rock-salt TiN (Fm-3m) (at 3 GPa) was studied in r2SCAN, where its V/N equals 9 Å^3/atom. Experimentally, TiN (Fm-3m) at ambient pressure has a volume of 9.51 Å³/atom (diffraction).
L12 trinickel silicide (uniaxially strained by -2.4% along [110]) was studied in PBEsol (remark: doubtful), where its dimensionless electron–phonon coupling λ_el-ph equals 0.110 and its electronic mean free path ℓ at 300 K equals 10.77 nm.
InCuAu2 (P-6m2) was studied in PBE (remark: doubtful: it includes the strain energy of another functional's geometry), where its E_f equals 0.0 eV/atom.
Within TPSS, rhombohedral aluminum carbide (R-3m) (biaxial ε_∥ = -0.5%, (0001) plane) is found to have a computed bandgap of 1.3 eV. In the lab, unstrained Al4C3 (R-3m) shows a band gap of 3.0 eV (approximate value).
Within r2SCAN, cubic CsO4Cl (F-43m) is found to have a V/N of 20 Å^3/atom. When it is measured, the volume is 21.01 Å³/atom (diffraction).
Within PBEsol, Cu2Mg (P6/mmm) (cell parameters taken from LaCu2) is found to have a directionally averaged resistivity–mean free path product of 9.548 10⁻¹⁶ Ω m², a ρλ perpendicular to the c-axis of 8.352 10⁻¹⁶ Ω m², an out-of-plane (c-axis) ρλ product of 13.38 10⁻¹⁶ Ω m², an isotropic Poisson ratio (VRH) of 0.247, a longitudinal sound speed in the polycrystalline material of 2.411 km s⁻¹ and a transverse elastic wave velocity in the polycrystal of 1.397 km s⁻¹.
cubic perovskite HgCsF3 (Pm-3m) (under 2.5 GPa) was studied in mBJ, where its direction-averaged hole mass m_h (harmonic mean) equals 0.940 m_e.
ZnLa (Pm-3m) was studied in PET-OMAD-S (machine-learned potential), where its C11 equals 45.09 GPa, its C12 equals 53.07 GPa and its C44 equals 29.65 GPa.
Ru2LaSi2 (I4/mmm) was studied in PBEsol, where its V/N equals 17 Å^3/atom.
Within rSCAN, rock-salt NaCl (Fm-3m) is found to have a computed bandgap of 5.9 eV. When NaCl (Fm-3m) is measured, the band gap is 8.44 eV (rock salt (B1)).
Ga2PSb (R-3m) was studied in PBEsol, where its V/N equals 20 Å^3/atom.
Within PBEsol, PtHfSi (F-43m) is found to have a direction-averaged hole mass m_h (harmonic mean) of 0.435 m_e, a modulus of rigidity (Hill average) of 70.70 GPa, an E_Hill of 186.9 GPa, a C11 of 245.2 GPa and a C12 of 139.0 GPa.
hexagonal close-packed lanthanum was studied in PBEsol, where its DOS near E_F (about ±0.2 eV) equals 1.850 states/eV per atom, its orientationally averaged unscreened plasma frequency equals 5.277 eV, its bare in-plane plasma frequency ω_p,ab equals 5.101 eV, its c-axis Drude plasma frequency equals 5.612 eV, its directionally averaged resistivity–mean free path product equals 8.375 10⁻¹⁶ Ω m² and its ρλ perpendicular to the c-axis equals 9.016 10⁻¹⁶ Ω m².
CsCl-type ruthenium monosilicide was studied in PBE, where its E_f equals -0.6 eV/atom. When RuSi (phase not stated) is measured, the formation enthalpy is -67 kJ/mol (298 K).
Within LDA, NiAg2Al (F-43m) (on the lattice of NiCu2Al) is found to have a net spin moment of 0.0 μ_B/atom.
L12 LaPd3 (Pm-3m) (-1.2% biaxial strain in the (001) plane) was studied in PBE, where its Fermi velocity averaged over the Fermi surface equals 7.319 10⁵ m/s.